Calculated properties

monoclinic Al3GaN4 (space group #6) / HSE06@PBE / calculated band gap: 4.87 eV; vs experiment: Al0.75Ga0.25N (alloy, wurtzite, P63mc): band gap 5.25 eV (film, 300 K, deep-UV photoluminescence)
tetragonal Ru2WTi(110) (space group #123), 10.4 Å thick layer / PET-OMat-S (machine-learned potential) / surface formation energy: 2.37 J m⁻²
orthorhombic SnGeO4(100) (space group #65), 6.5 Å thick layer / RPBE (remark: doubtful: it includes the strain energy of another functional's geometry) / surface formation energy: 0.60 J m⁻²
rhombohedral WNb3S4Te4 (space group #160) / PBE+D3(BJ) / crystal density: 7.043 g/cm^3 / mean nearest-neighbour distance: 2.538 Å / unit-cell edge length a: 6.871 Å / c: 19.05 Å / mean nearest-neighbour (NN) distance of tungsten for a coordination number of 6: 2.581 Å / mean nearest-neighbour (NN) distance of niobium for a coordination number of 6: 2.628 Å
monoclinic Al3Ag(100) (space group #12), 4.8 Å thick layer / PET-OMat-S (machine-learned potential) / surface formation energy: 0.63 J m⁻²
orthorhombic MoWO4(100) (space group #65), 13.9 Å thick layer / DFT-PBEsol / DOS within ~0.2 eV of EF: 0.396 states/eV per atom
cubic cesium hexaiodozirconate (space group #225), tantalum at the zirconium position (TaZr), substitution level 1/4 / DFT-r2SCAN / unit-cell edge length a: 11.79 Å / average distance from the dopant site to its 6 nearest neighbors: 2.801 Å / per-atom volume change ΔV/V0: -0.914 %
bcc elemental sodium / PET-OMAD-S (machine-learned potential) / modulus of rigidity (Hill average): 2.15 GPa / E_VRH: 5.93 GPa / elastic stiffness constant C11: 8.31 GPa / elastic stiffness constant C12: 7.85 GPa / elastic stiffness constant C44: 6.13 GPa / Poisson's ratio from the Hill-averaged bulk and shear moduli: 0.377; vs experiment: shear modulus 2.52 GPa (bcc), Young's modulus 6.8 GPa (bcc), C11 7.69 GPa (bcc, single crystal, 299 K, adiabatic), C12 6.47 GPa (bcc, single crystal, 299 K, adiabatic), C44 4.2 GPa (cubic, single crystal, 298 K, adiabatic), Poisson's ratio 0.34 (bcc, 298 K, annealed)
nickel monosilicide, (001) surface slab, around 9 Å in thickness / optB88-vdW / electron work function: 4.82 eV
TiNbC2 (space group R-3m) / DFT-PBE (remark: doubtful: it includes the strain energy of another functional's geometry) / enthalpy of formation: -0.78 eV/atom
orthorhombic MoW3Si8(010) (space group #65), 11.8 Å thick layer / DFT-PBE / surface formation energy: 2.45 J m⁻²
trigonal ZnCd2MgS4 (space group #156) / r²SCAN+D3(BJ) / calculated largest energy gap near the Fermi level: 2.068 eV / calculated energy gap between occupied and unoccupied states: 2.068 eV
trigonal ZnHgSSe(11-20) (space group #156), 8.0 Å thick layer / DFT-PBEsol / calculated minimum vertical band gap: 1.318 eV
HfZrSeS5 (space group Pm) / HSE06@PBE / calculated minimum vertical band gap: 1.644 eV
tetragonal zirconium(IV) silicate(100) (space group #119), 5.6 Å thick layer / HSE06@PBE / calculated band gap: 4.99 eV; vs experiment: bulk ZrSiO4 (I41/amd): band gap 7.1 eV (estimate from synchrotron-excited luminescence spectra)
monoclinic manganese thiophosphate (space group #12) / rev-vdW-DF2 / unit-cell edge length a: 5.993 Å / b: 10.39 Å / c: 6.696 Å; vs experiment: a = 6.077, b = 10.55, c = 6.805 Å (monoclinic layered, powder XRD, on the paper's own axes)